Calculated properties

[DFT-LDA] ZrCl4 (P2/c), at 8 GPa: effective mass of electrons = 0.86 m_0
[DFT (PBE)] InGa₃B₄O₁₂ (R32), -2.4% (0001) biaxial strain: volume = 9.5 A^3/atom
[PET-OMat-S (machine-learned potential)] HfSi₅C₆ (P3m1) (remark: without LO-TO splitting): highest-frequency Γ mode without LO–TO splitting = 892 cm-1
[DFT (r2SCAN)] CdIn2SiO6 (I4/m) (remark: doubtful): hole conductivity effective mass (directional harmonic mean) = 1.216 m_0
[PET-OMAD-S+D3(BJ) (machine-learned potential)] HfPtS₄ (P2/m), +1% (100) biaxial strain: volume = 18.5 A^3/atom
[DFT (PBEsol)] Cu₂NiSn (Cmcm): density of states N(E) averaged over approximately EF ± 0.2 eV = 0.456 states/eV per atom
[DFT (PBEsol)] Sn2HfSiO8 (Cmm2): density = 7.145 g/cm^3, average nearest-neighbor distance ⟨dNN⟩ = 1.909 Å, cell length a = 6.556 Å, b = 6.570 Å, c lattice constant = 6.173 Å, average Hf-site bond length (6 nearest neighbors) = 2.058 Å
[DFT (PBEsol)] MgHgSeTe (R3m), under uniaxial strain of -4.5% in the [1-100] direction: mean strain normal to the load axis = 1.650 %
[PBE+U] Li₂MnV₃O₈ (P31c): largest atomic spin magnetic moment = 4.580 μ_B
[DFT (PBEsol)] Fe₃Pt₄Ni₅ (Pmmm): formation energy from the elements = -0.16 eV per atom
[HSE06@PBE] Bi₃SbO₇ (P-1): calculated energy gap = 3.31 eV; vs measured: band gap 2.71 eV (powder, UV-vis diffuse reflectance)
[optB88-vdW] ScInSi₂O₇ (C2), pressurized to 3 GPa: calculated energy gap = 3.76 eV
[DFT (PBEsol)] La₂IrAuSi₂ (Imm2), under uniaxial strain of +1.5% in the [100] direction: volume = 22.0 A^3/atom
[DFT (PBEsol)] Ba₂PbO₄ (I4/mmm), cell parameters taken from Ba₂HfO₄: ε(0) = 20.2
[DFT (PBE)] Pd₂AuAg (Fm-3m): calculated energy gap = 0.00 eV
[DFT (PBE)] FeCoB₂ (P2₁/m), under uniaxial strain of +3% in the [100] direction: magnetic moment per atom = 0.25 μ_B/atom
[DFT (PBEsol)] Ga₃AsSb₂ (Imm2): bulk modulus = 56 GPa
[DFT (PBE)] Y₃ScCu₄ (Im-3m): cell length a = 6.861 Å, density = 5.820 g/cm^3, average nearest-neighbor distance ⟨dNN⟩ = 2.971 Å, d_min(Y–first shell) = 2.971 Å, largest Y–ligand distance in the first coordination shell = 2.971 Å
[DFT (r2SCAN)] Ti₃Ta₃Al₂C₄ (P-3m1): formation energy from the elements = -0.84 eV per atom
[PET-MAD-S 1.6 (machine-learned potential)] Mo₄Ag (Fmmm), under uniaxial strain of -1.5% in the [010] direction: total energy per atom referenced to zero strain = 2.420 meV/atom, longitudinal stress in uniaxial tension (+) or compression (−) = -3.114 GPa
[revTPSS] Sn₃Ge₄Si₃ (Cm): calculated energy gap = 0.00 eV
[PET-OMat-S+D3(BJ) (machine-learned potential)] BiAgSeTe (R3m): bulk modulus = 58 GPa
[HSE06@PBE] Cs₄RhAgC₄ (P-3m1): calculated energy gap = 1.64 eV
[HSE06@PBE] Bi₂S₃, two-dimensional crystal, cell parameters taken from Bi₂Se₃: calculated energy gap = 1.41 eV